DFT results

According to MS2, TiTa₃Nb₂C₃ (P3m1) has a D(E) averaged from about 0.2 eV below to about 0.2 eV above EF of 0.484 states/eV per atom. According to TASK, Ba₄S₃O (C2/m) (in the unit cell of Ra₄S₃O) has a theoretical smallest valence-to-conduction band gap at the same k-point of 3.675 eV. At the rSCAN level, ScNiRhSi2 (I-4m2) shows a theoretical Eg of 0.0 eV. According to PBEsol, LiVO₃ (Cm) has a formation energy of -2.4 eV/atom. At the PET-OMAD-S (machine-learned potential) level, CaMgSn (P4/nmm) shows a Voigt–Reuss–Hill shear modulus of 25.63 GPa, a Young's modulus (Voigt–Reuss–Hill average) of 63.19 GPa, an elastic stiffness constant C11 of 76.64 GPa, an elastic stiffness constant C12 of 13.14 GPa, an elastic stiffness constant C13 of 26.40 GPa and an elastic stiffness constant C33 of 69.89 GPa. At the r2SCAN level, W₂Ta (Cmcm) shows a volumetric mass density of 18.41 g/cm³, a mean NN distance of 2.732 Å, a unit-cell edge length a of 3.206 Å, a unit cell dimension b of 13.63 Å, a cell parameter along the c axis of 4.528 Å and a ⟨d⟩ from the Ta site to its 8 NNs of 2.795 Å. According to PBEsol, Cs₂RbAlF₆ (Fm3̄m) has a wavenumber of the lowest-lying optical phonon at the Brillouin zone centre (negative if imaginary) of 45.93 cm-1, an orientationally averaged electronic relative permittivity εr,∞ of 2.296, a long-wavelength index of refraction (isotropic average) of 1.515 and an optical birefringence (extraordinary minus ordinary) of 0.000. According to MACE-MPA-0 (machine-learned potential), LaNi₂Ga (R3̄m) has an elastic stiffness constant C44 of 24.66 GPa, an isotropic Poisson ratio (VRH) of 0.321, a polycrystalline longitudinal sound velocity of 4.210 km/s, a vt (polycrystal) of 2.162 km/s and a θD from the mean sound velocity of 272.4 K. According to revTPSS, CdAuSn (F4̄3m) has a formation energy of -0.2 eV/atom. At the LDA level, SiO₂ (Ibam) (under 6 GPa) shows a cell volume per atom of 10 Å³/atom. As measured, SiO2 (P3221) at ambient pressure has a volume of 12.54 Å³/atom (diffraction). According to PET-OMat-S (machine-learned potential), Ag₄CaAs₂ (R3̄m) (in the unit cell of Ag₄CaSb₂) has a wavenumber of the lowest-lying optical phonon at the Brillouin zone centre (negative if imaginary) of -28.93 cm-1. According to PBEsol, ZnAl2SnAs4 (I-42m) (remark: doubtful) has an εs of 14. According to PBEsol, Zr₂InC (R3m) has a wavenumber of the lowest-lying optical phonon at the Brillouin zone centre (negative if imaginary) of 82.19 cm-1, a 300 K lattice-scattering resistivity in the basal plane of 11.13 uOhm cm, a phonon-induced electrical resistivity in the c direction at room temperature of 76.60 uOhm cm, an electron-phonon mass enhancement parameter λ of 0.172 and an electron MFP at room temperature of 14.42 nm. At the r2SCAN level, In₂Ga₄NP₄As (P1) ((100) plane strained biaxially by +1%) (remark: without LO-TO splitting) shows a highest Γ-point phonon frequency of 530 cm-1. According to PBEsol, KCuH₂ (C2/m) (+3% [001] uniaxial strain) has a cell volume per atom of 16 Å³/atom. According to SCAN, PdNiGeSi (Pmn2₁) (remark: doubtful) has a D(E) averaged from about 0.2 eV below to about 0.2 eV above EF of 0.254 states/eV per atom.